With PBE+D3(BJ), we obtain for demicheleite-(Cl) (BiSCl) (biaxially strained by -1.5% in the (001) plane) an atomic volume of 25 Å³/atom. Experiment gives unstrained BiSCl (Pnma) a volume of 25.33 Å³/atom (diffraction).
Calculations on YSc4N5 (space group C2/m, no. 12) (biaxially strained by +2% in the (001) plane) with PET-OMat-S (machine-learned potential) yield an atomic volume of 13 Å³/atom.
Calculations on Tl2CsScF6 (space group I4/m, no. 87) (under 2 GPa pressure) with SevenNet-0 (machine-learned potential) yield an atomic volume of 20 Å³/atom.
Calculations on ordered Ga4P2.5Sb0.5Bi (space group R3m, no. 160) with PET-OMAD-S (machine-learned potential) yield an atomic volume of 24 Å³/atom.
Calculations on ordered AlAs0.5P0.5 (space group F-43m, no. 216) with PBEsol yield an atomic volume of 22 Å³/atom.
Calculations on SiC (space group P3m1, no. 156) (biaxially strained by +0.75% in the (0001) plane) with GFN1-xTB (tight binding) yield an atomic volume of 11 Å³/atom. Measurements on unstrained SiC (R3m) find a volume of 10.33 Å³/atom (diffraction).
Calculations on B1 InN (biaxially strained by +1.5% in the (001) plane) with GFN1-xTB (tight binding) yield an atomic volume of 15 Å³/atom. When unstrained InN (P63mc) is measured, the volume is 15.39 Å³/atom (diffraction).
Calculations on ordered Ga0.25Al0.75N (space group Cc, no. 9) with PBEsol yield an atomic volume of 11 Å³/atom.
Calculations on wurtzite AlN with SCAN yield an atomic volume of 10 Å³/atom. When AlN (P63mc) is measured, the volume is 10.43 Å³/atom (diffraction).
Calculations on FeCo2CSn (space group P4/mmm) with PBE yield an atomic volume of 11 Å³/atom.
Calculations on BaMgS2 (space group R-3m, no. 166) with PET-OMAD-S+D3(BJ) (machine-learned potential) yield an atomic volume of 23 Å³/atom.
With PET-OMat-S+D3(BJ) (machine-learned potential), we obtain for ordered W0.5Mo0.5SSe (space group P3m1, no. 156) (biaxially strained by +0.5% in the (0001) plane) an atomic volume of 19 Å³/atom.